1. SrFe4V2O12 (R3m): r²SCANh magnetic moment per atom 0.00 μB/atom
2. TiSi2N4 (Fd-3m): DFT-r2SCAN magnetic moment per atom 0.00 μB/atom
3. YGaMoO6 (Pna21): DFT-r2SCAN magnetic moment per atom 0.00 μB/atom
4. In2GeS5 (Imm2): r²SCAN+rVV10 magnetic moment per atom 0.00 μB/atom
5. Si5Sr3Tm2 (Cmcm): DFT-r2SCAN (remark: 4f moments left out; the magnetic order is undecided) magnetic moment per atom 0.04 μB/atom
6. Gd2O5Sn (R3m): r²SCAN+rVV10 (remark: the magnetic order is undecided) magnetic moment per atom 0.00 μB/atom
7. GeO5Ti2 (Pca2_1): r²SCAN+U magnetic moment per atom 0.00 μB/atom
8. BMn6Si (Pmc2_1): DFT-r2SCAN magnetic moment per atom 0.00 μB/atom
9. Ag5S3 (Cmcm): r²SCAN+rVV10 magnetic moment per atom 0.00 μB/atom
10. AlF12Fe3 (C2): r²SCAN+U magnetic moment per atom 0.00 μB/atom
11. Ag4Cu5O10 (C2/m): DFT-r2SCAN (remark: the magnetic order is undecided) magnetic moment per atom 0.10 μB/atom
12. Zn2Al2O5 (C2/m): DFT-r2SCAN magnetic moment per atom 0.00 μB/atom
13. MnO6Ti2 (I4_1/amd): DFT-HSE06 (remark: the magnetic order is undecided) magnetic moment per atom 0.00 μB/atom
14. C2Ga2Ge2O12 (C2/c): r²SCAN+rVV10 magnetic moment per atom 0.00 μB/atom
15. CaNi2O4Sr (I4/mmm): DFT-r2SCAN (remark: the magnetic order is undecided) magnetic moment per atom 0.19 μB/atom
16. Al8CoFe4NiPd2 (P4/mmm): r²SCAN+rVV10 magnetic moment per atom 0.14 μB/atom
17. B4Be4H21Li (P-4): DFT-r2SCAN magnetic moment per atom 0.00 μB/atom
18. BiPtO4 (P2/m): r²SCAN+rVV10 magnetic moment per atom 0.00 μB/atom
19. Cr2Se5W (P312): r²SCAN+rVV10 (remark: the magnetic order is undecided) magnetic moment per atom 0.75 μB/atom
20. Ge2In3 (P-3): DFT-r2SCAN magnetic moment per atom 0.00 μB/atom
21. Hg2ScSn (I4/mmm): r²SCAN+rVV10 magnetic moment per atom 0.00 μB/atom
22. BiIn2O6Y (Pmn2_1): r²SCAN+rVV10 magnetic moment per atom 0.00 μB/atom
23. BSc3Sn4 (P-1): DFT-r2SCAN magnetic moment per atom 0.00 μB/atom
24. Mg3O5Te (P-3m1): r²SCAN+rVV10 magnetic moment per atom 0.00 μB/atom
25. B2Fe4MnP (I4/mcm): DFT-r2SCAN magnetic moment per atom 1.40 μB/atom; vs observed: B2Fe4MnP (alloy, tetragonal Cr5B3 type, I4/mcm): saturation moment per atom = 0.9387 μB (5 K, SQUID magnetometry)
26. GeSe4Ta (Pm): r²SCAN+rVV10 magnetic moment per atom 0.00 μB/atom
27. As3Be2PSn2 (C2): r²SCAN+rVV10 magnetic moment per atom 0.00 μB/atom
28. Ga2SiO5 (Pnnm): DFT-r2SCAN magnetic moment per atom 0.00 μB/atom
29. Mn4NbZr (F-43m): DFT-PBEsol magnetic moment per atom 0.47 μB/atom
30. As4Nb2Sr3 (P-4m2): DFT-r2SCAN magnetic moment per atom 0.00 μB/atom
31. Ir25Mn3 (R3): DFT-r2SCAN (remark: the magnetic order is undecided) magnetic moment per atom 0.10 μB/atom
32. Sb3Te5 (C2/m): r²SCAN+rVV10 magnetic moment per atom 0.00 μB/atom